Computed values

Sn4AsI5 (C2/m)
functional: DFT (PBEsol)
volume: 35.9 Å³/atom

AsSI (P2_1/m)
functional: rVV10
volume: 29.9 Å³/atom

cinnabar (HgS), +0.75% axial strain in the [0001] direction
functional: PET-OMAD-S+D3(BJ) (machine-learned potential)
volume: 21.5 Å³/atom
expt.: unstrained HgS (P3221): volume 23.55 Å³/atom (diffraction)

LiRh2Si (Immm)
functional: PET-MAD-S 1.6 (machine-learned potential)
volume: 11.8 Å³/atom